Computed values

With HSE, we obtain for RaBa3O4 (I-43m, no. 217) a computed bandgap energy of 3.24 eV.

With G0W0 with spin-orbit coupling, we obtain for orthorhombic NaTaO3 (Pnma) a computed bandgap energy of 4.50 eV. Measurements on it find a band gap of 4.0 eV (perovskite, powder, diffuse reflectance).